DFT-PBEsol run on SrAl2TiO6 (R32), at 1.5 GPa finished: calculated band gap = 1.92 eV
DFT-PBEsol run on ZrTiO4 (P-4m2), at 6 GPa finished: volume = 10.1 Å3/atom
PBE+U run on rhodochrosite (manganese carbonate), +1% [11-20] uniaxial strain finished: largest atomic spin magnetic moment = 4.667 μB [expt.: unstrained MnCO3 (calcite, R-3c): ordered moment 5 μB (for Mn)]
SevenNet-0 (machine-learned potential) run on Zr7P4O8 (#2), +1% [010] uniaxial strain finished: strain energy Es = 0.271 meV per atom, applied uniaxial stress (σ > 0 for tension) = 0.518 GPa
DFT-PBEsol run on ZrGe2SiO8 (#65), (001) plane strained biaxially by +1.6%, remaining dimensions unchanged finished: lowest optical-branch frequency at the BZ center (negative for an imaginary mode) = 34.33 1/cm, average ε∞ = 4.607, static refractive index n(0) averaged over directions = 2.147
GW (G0W0 from PBE) run on ZrTiPd2Sn2 (#115), pressurized to 4 GPa finished: calculated band gap = 0.61 eV
MACE-MPA-0 (machine-learned potential) run on GeZrO3 (Pnma) finished: E_f = -2.42 eV/atom
MACE-MPA-0 (machine-learned potential) run on Mg14AlSb (#187) finished: volume = 22.5 Å3/atom
HSE06@PBE run on zinc-blende tin carbide finished: calculated band gap = 1.33 eV
PET-OMAD-S+D3(BJ) (machine-learned potential) run on NaBiSSe (#109) (remark: without LO-TO splitting) finished: highest optical phonon frequency at Γ = 228 1/cm
DFT-PBEsol run on antimony(V) oxide (#14), under biaxial strain of +0.8% in the (100) plane (remark: doubtful: this method may have relaxed the cell to another structure than the given one) finished: CBM effective mass = 0.19 m0
SevenNet-0 (machine-learned potential) run on Ba3SrZr2Pb2O12 (#107) finished: E_f = -2.48 eV/atom
SCAN run on In4NPAs2 (#8) (remark: doubtful: it includes the strain energy of another functional's geometry) finished: energy measured from that of the Pm ordering with an unlike-pair fraction of 62% = 15.13 meV per atom
DFT-PBEsol run on Bi2AlFeO6 (#146), -3% [0001] uniaxial strain (remark: not the ground state) finished: largest atomic spin magnetic moment = 3.947 μB, strain energy Es = 5.582 meV per atom, applied uniaxial stress (σ > 0 for tension) = -4.871 GPa
PBE+D3(BJ) run on MoReS2Te2 (#187), pressurized to 3 GPa finished: volume = 19.8 Å3/atom
DFT-PBEsol run on Hf2ZrSnSe8, sheet, -0.5% biaxial strain in its plane finished: workfunction = 5.62 eV
SevenNet-l3i5 (machine-learned potential) run on ScAlN2 (#31), ordered Pm structure with 50% unlike-atom pairs finished: volume = 12.2 Å3/atom
PBE+D3(BJ) run on NbWS2Te2 (P3m1), -0.5% uniaxial strain along [1-100] finished: a = 3.381 Å, lattice parameter c = 12.91 Å, calculated density = 7.720 g/cm3, mean nearest-neighbor separation = 2.543 Å, shortest Nb–X distance (X in the first shell) = 2.437 Å, longest center-to-vertex distance in the Nb coordination polyhedron = 2.443 Å
DFT-PBE run on WMoN2 (#12), -0.5% [010] uniaxial strain finished: volume = 10.1 Å3/atom
DFT-PBEsol run on Fe2PBr (#166), pressurized to 3 GPa finished: volume = 14.1 Å3/atom
optB88-vdW run on Bh CoPt finished: mean density of states in a window of roughly ±0.2 eV centred on EF = 1.011 states/eV per atom, mean magnitude of the group velocity on the Fermi surface = 3.657 10⁵ m/s, DOS spin polarization near EF = -63.76 %, largest atomic spin magnetic moment = 1.844 μB [expt.: CoPt (P4/mmm): ordered moment 1.7 μB (for Co, on a powder)]
DFT-PBE run on Cd3Ti (#225), pressurized to 8 GPa (remark: doubtful) finished: mean density of states in a window of roughly ±0.2 eV centred on EF = 0.703 states/eV per atom
PBE+D3(BJ) run on Cd2ZnBr6 (#164) finished: lowest optical-branch frequency at the BZ center (negative for an imaginary mode) = 14.68 1/cm
DFT-PBE run on Mn2STe (#11) finished: total magnetic moment per atom = 0.00 Bohr magnetons per atom